Calculated properties

| formula | symmetry | system | functional | remark | result | expt. |
|---|---|---|---|---|---|---|
| HfMoS4 | P-6m2 | - | LDA | - | volume 18.4 Å³ per atom | - |
| NaLaHfZrO6 | No. 216 | same cell size and shape as NaLaHfTiO6 | LAK | doubtful | hole effective mass (harmonic mean over directions) 1.407 m0 | - |
| MgSnN2 | No. 156 | under 12 GPa | MS2 | - | calculated min. direct gap 0.152 eV | MgSnN2 (alloy, Fm-3m) at ambient pressure: band gap 2.3 eV |
| MgGa2GeN4 | No. 82 | under biaxial strain of +0.75% in the (001) plane | GLLB-SC | - | calculated min. direct gap 3.402 eV | - |
| Ba3LaCrO6 | No. 167 | - | PBE+U | - | volume 17.1 Å³ per atom | - |
| RbCr2O6 | No. 227 | - | LDA | - | formation energy from the elements -1.97 eV/atom | - |
| ordered Cd0.1Zn0.9 | No. 38 | under biaxial strain of +0.75% in the (001) plane | WC | doubtful: the k-mesh, or the interpolation on it, may be too coarse | average DOS within approximately ±0.2 eV of the Fermi level 0.245 states/eV per atom | - |
| Ti2N2O | No. 36 | - | MACE-MPA-0 (machine-learned potential) | without LO-TO splitting | top zone-centre optical mode 743 cm⁻¹ | - |
| SrCaTi2O6 | Amm2 | - | SCAN | - | calculated energy gap 2.54 eV | - |
| L12 ScGa3 | - | - | PBE | - | formation energy from the elements -0.50 eV/atom | - |
| Al2NP | No. 187 | - | LDA | without LO-TO splitting | top zone-centre optical mode 725 cm⁻¹ | - |
| ordered W0.375Mo0.625N | No. 156 | +0.8% [0001] uniaxial strain | r²SCAN | - | average DOS within approximately ±0.4 eV of the Fermi level 0.354 states/eV per atom; elastic strain energy 1.289 meV/atom; uniaxial tensile stress (negative in compression) 5.276 GPa | - |
| ordered Ge0.25Si0.75O2 | No. 10 | - | revPBE | - | hole effective mass (harmonic mean over directions) 1.350 m0 | - |
| BaGa2ZrO6 | No. 123 | - | PBE0@PBE | - | calculated min. direct gap 4.826 eV | - |
| antifluorite K2Se | - | +3% biaxial strain parallel to (001), zero out-of-plane strain | PBEsol+SOC | - | average electron effective mass 0.32 m0 | - |
| HgCd4S4Se | I-4m2 | - | LDA | - | calculated min. direct gap 0.434 eV | - |
| Pb3WS6 | Fm-3m | - | PBE | doubtful | average DOS within approximately ±0.2 eV of the Fermi level 0.267 states/eV per atom | - |
| Pt2Cu3Al5 | P4/mmm | +1.5% biaxial strain in the (001) plane, other dimensions held | revPBE | doubtful | average DOS within approximately ±0.2 eV of the Fermi level 0.323 states/eV per atom | - |
| Pt8Bi2Te | No. 123 | under 1.5 GPa | LDA | - | average DOS within approximately ±0.4 eV of the Fermi level 0.427 states/eV per atom | - |
| LaPd | No. 63 | - | WC | - | average DOS within approximately ±0.2 eV of the Fermi level 0.753 states/eV per atom; Fermi velocity averaged over the Fermi surface 4.949 10⁵ m/s | - |
| luzonite Al0.25Ga0.75As | - | - | GW (G₀W₀@PBE) | - | calculated energy gap 1.20 eV | Al0.25Ga0.75As (alloy, F-43m): band gap 1.81 eV (film, 300 K, direct, reflectivity) |
| rock-salt ZnO | No. 225 | under biaxial strain of +1.6% in the (001) plane | PBEsol | - | mass per unit volume 6.829 g/cm³; mean nearest-neighbour (NN) spacing 2.099 Å; smallest first-neighbour distance of oxygen 2.099 Å; longest center-to-vertex distance in the O coordination polyhedron 2.171 Å; (001) out-of-plane strain -1.790 % | unstrained ZnO (rock salt, Fm-3m): density 6.91 g/cm³ |
| La2PdCoSi4 | No. 38 | - | PBE | - | formation energy from the elements -0.67 eV/atom | - |
| Ba2ZrS4 | No. 139 | under biaxial strain of -0.5% in the (001) plane | LDA | - | elastic strain energy 0.648 meV/atom; average in-plane normal stress (+ tensile, − compressive) -0.803 GPa | - |
| MgZnO2 | Pmn21 | -0.8% uniaxial strain along [001] | r²SCAN+rVV10 | - | volume 11.7 Å³ per atom | - |
| PtPd2NiSi4 | No. 6 | - | PBE | - | average DOS within approximately ±0.2 eV of the Fermi level 0.282 states/eV per atom | - |
| ordered Ga0.5Al0.5P0.5Sb0.5 | No. 160 | under biaxial strain of +3% in the (10-10) plane | PET-OMat-S (machine-learned potential) | - | volume 26.2 Å³ per atom | - |
| ordered Mg2Sn0.5Ge0.5 | No. 123 | - | PBEsol | - | bulk elastic modulus 48 GPa | - |
| Zr6TiN7 | No. 166 | under biaxial strain of +0.5% in the (0001) plane | LDA | - | volume 11.3 Å³ per atom | - |
| ZrSiO4 | No. 5 | - | PBEsol0 | - | calculated min. direct gap 7.170 eV | - |
| Ba3TiO5 | No. 140 | - | rigid-ion Morse (force field) | - | volume 18.0 Å³ per atom | - |
| ordered Ge0.75Si0.25O2 | No. 148 | under biaxial strain of +2.4% in the (0001) plane | PBEsol | - | lowest optical-branch frequency at the BZ center (negative for an imaginary mode) 175.8 cm⁻¹ | - |